formula & space group & functional & bulk modulus B_0 [GPa] & expt. \\
\hline
Co4Mn3Al & Im-3m & DFT-PBEsol & 222 & - \\
CsCl-type CsBr & Pm-3m & DFT-PBEsol & 16 & bulk modulus 15.8 GPa (295 K, average of room-temperature measurements in Landolt-Börnstein) \\
NiCoB2 & P21/m & MACE-MPA-0 (machine-learned potential) & 254 & - \\
CoAl & P213 & DFT-PBEsol & 179 & CoAl (CsCl type, Pm-3m): bulk modulus 162 GPa \\